| Compound | Symmetry | Case | Functional | Calculated band gap [eV] | experimental value |
|---|---|---|---|---|---|
| InO3Y | Cm | - | hybrid DFT (HSE06) | 3.78 | InO3Y (P63cm): band gap = 3.8 eV (powder, diffuse reflectance edge) |
| Be2ZnCdSe4 | I-4 | - | HISS | 3.70 | - |
| I5Na4Tl | Immm | - | hybrid DFT (HSE06) | 3.83 | - |
| GeMg4S3Se2 | Cm | - | DFT (r2SCAN) | 1.28 | - |
| In2GaAlN4 | P-42m | -2% biaxial strain in the (001) plane | DFT (PBEsol) | 0.77 | - |
| ordered Hg0.25Mg0.75Te | Amm2 | - | TM | 1.19 | - |
| As8NiPt3 | R-3 | - | DFT (r2SCAN) | 0.00 | - |
| Zr2SbS | R3m | - | HSE12s+SOC | 0.00 | - |
| calcite CCaO3 | R-3c | under biaxial strain of +2.25% in the (10-10) plane, other dimensions fixed | hybrid DFT (HSE06) | 6.98 | - |
| Al2Ga4PSb5 | P3m1 | - | DFT (PBEsol) | 0.00 | - |
| cubic spinel CdIn2O4 | - | - | hybrid DFT (HSE06) | 2.54 | - |
| ordered Cd0.5Zn0.5Te | P-4m2 | - | HISS | 2.15 | - |
| AlBaPtSn2 | Imm2 | in the unit cell of BaPtInSn2 | hybrid DFT (HSE06) | 0.00 | - |
| AlLaMgPb2 | P3m1 | - | HISS | 0.00 | - |
| AlGaHgSe4 | I-4 | - | rMS-RPBEl | 1.60 | - |
| RaS2 | C2/c | biaxial ε∥ = -0.8%, (001) plane | TASK | 2.51 | - |
| HGaO2 | Cmc21 | - | r2SCAN+rVV10 | 4.02 | HGaO2 (α, orthorhombic, Pnma): optical gap = 5.27 eV (direct allowed, sol-gel film on quartz annealed at 300 C, UV-VIS absorption) |
| AsCaCdSbSr | Cmc2_1 | - | hybrid DFT (HSE06) | 1.19 | - |
| InO2Y | R-3m | - | optB86b-vdW | 0.00 | - |
| As5BGa4 | I-4m2 | +2% [100] uniaxial strain | hybrid DFT (HSE06) | 1.04 | - |
| CaCu4Sb2 | R-3m | - | DFT (r2SCAN) | 0.00 | - |
| ordered Mg0.5Zn1.5Ni | P6/mmm | - | hybrid DFT (HSE06) | 0.00 | - |
| Zn2SSe | I-42d | +0.5% biaxial strain in the (110) plane | DD-RSH-CAM | 3.30 | - |
| ordered AlAs0.8Sb0.2 | I-4m2 | - | hybrid DFT (HSE06) | 1.76 | - |
| ordered LiCdP0.5As0.5 | R3m | - | PBEsol0 | 1.51 | - |
| CaMg5N4 | C2 | - | DFT (r2SCAN) | 1.64 | - |
| Ag2Ga3LiO6 | C2/m | - | hybrid DFT (HSE06) | 2.54 | - |
| ordered BaSe0.5S2.5 | C2 | - | DSH+SOC | 2.57 | - |
| Cd2SnSiP4 | I-4 | -2.4% biaxial strain in the (110) plane | DFT (r2SCAN) | 1.56 | - |
| Ni2In3 | P-3m1 | -1.6% uniaxial strain along [11-20] | LDA (VWN) | 0.00 | - |
| SnSTe | R-3m | - | PBEsol+SOC | 0.00 | - |
| F5Fr2Zn | P4/mmm | +2% [110] uniaxial strain | hybrid DFT (HSE06) | 0.00 | - |